Simulation summary

BiCa2CdP (space group Cmc2_1, no. 36) by MACE-MPA-0 (machine-learned potential) → cell volume per atom 27 A^3/atom
CoRhTa4 (space group F-43m, no. 216) by r²SCAN (remark: not the ground state; doubtful) → cell volume per atom 17 A^3/atom
Al6GaN8Sc (space group P3m1, no. 156), uniaxial strain ε = +1.2% along [0001] by PBEsol → cell volume per atom 11 A^3/atom
Sc6Se4Te (space group C2/m, no. 12) by PBEsol → cell volume per atom 21 A^3/atom
CrRh6Y (space group P4/mmm, no. 123) by PBEsol → cell volume per atom 14 A^3/atom
Hg2Cd5S4Se3 (space group R3m) by PET-OMAD-S (machine-learned potential) → cell volume per atom 26 A^3/atom
Cu3IrTa4 (space group Pmmm, no. 47) by SevenNet-0 (machine-learned potential) → cell volume per atom 15 A^3/atom
AlFeO3 (space group R-3c, no. 167) by r²SCAN → cell volume per atom 10 A^3/atom [lab value: AlFeO3 (Pna21): volume 9.82 Å³/atom (30 K, diffraction)]
Bi2O6S (space group Cmce, no. 64) by r²SCAN → cell volume per atom 12 A^3/atom
AlPt2Sc (space group Fm-3m, no. 225) by r²SCAN+SOC → cell volume per atom 16 A^3/atom
S2Te4Ti2W (space group P3m1, no. 156) by r²SCAN+D3(BJ) → cell volume per atom 24 A^3/atom
Ni2AuSn4 (space group R-3m) by PET-OMat-S (machine-learned potential) → cell volume per atom 20 A^3/atom
F6HgRb2 (space group Fm-3m, no. 225) by PET-OMat-S (machine-learned potential) → cell volume per atom 20 A^3/atom
AuGa12PtSr2 (space group I4/mmm, no. 139) by HSE03 → cell volume per atom 20 A^3/atom
LiPo2Y (space group R-3m, no. 166) by PBEsol → cell volume per atom 30 A^3/atom
Mo5Nb2 (space group I4/mmm, no. 139), uniaxial strain ε = -0.8% along [110] by r²SCAN → cell volume per atom 16 A^3/atom